Calculated properties

When Cs3As (P63cm) is measured, the volume is 46.77 Å³/atom (293 K, diffraction).
Task: estimate the PBE result for tricesium arsenide (Cs3As) in Fm-3m, no. 225.
Answer: mean atomic volume 46 A^3/atom

Task: estimate the Stillinger-Weber (force field) result for Hg2STe in P3m1.
Answer: mean atomic volume 29 A^3/atom

Q: What does PBE+D3(BJ) give for MgHg4SSe4 in Imm2 (remark: doubtful: the cell isn't fully relaxed)?
A: The mean atomic volume is 28 A^3/atom.

Q: What does PBEsol give for SiGe in Pmma (+2.4% uniaxial strain along [001])?
A: The mean atomic volume is 22 A^3/atom.

Task: estimate the PBE+U result for ZrHf3O8 in Pm-3m, no. 221.
Answer: mean atomic volume 11 A^3/atom

Q: What does WC give for CsCl-type CoTi (remark: doubtful: the cell isn't fully relaxed)?
A: The mean atomic volume is 13 A^3/atom.

In experiments on Co3Ta (Pm-3m) at ambient pressure, the volume is 12.36 Å³/atom (diffraction).
Q: What does EAM (force field) give for L12 Co3Ta in Pm-3m, no. 221 (under 1.5 GPa pressure)?
A: The mean atomic volume is 12 A^3/atom.

Task: estimate the PBE result for Zr4HfO10 in R-3m, no. 166.
Answer: mean atomic volume 11 A^3/atom

Q: What does MACE-MPA-0 (machine-learned potential) give for PdNi3SiGe3 in Pm (+2.4% uniaxial strain along [100])?
A: The mean atomic volume is 14 A^3/atom.

Task: estimate the r2SCAN result for Heusler FeRu2Si.
Answer: mean atomic volume 13 A^3/atom

Q: What does MACE-MPA-0 (machine-learned potential) give for HfZrO4 in I41/a?
A: The mean atomic volume is 12 A^3/atom.

Q: What does PET-OMat-S+D3(BJ) (machine-learned potential) give for Al4GaP5 in Imm2, no. 44 (+1% [010] uniaxial strain)?
A: The mean atomic volume is 20 A^3/atom.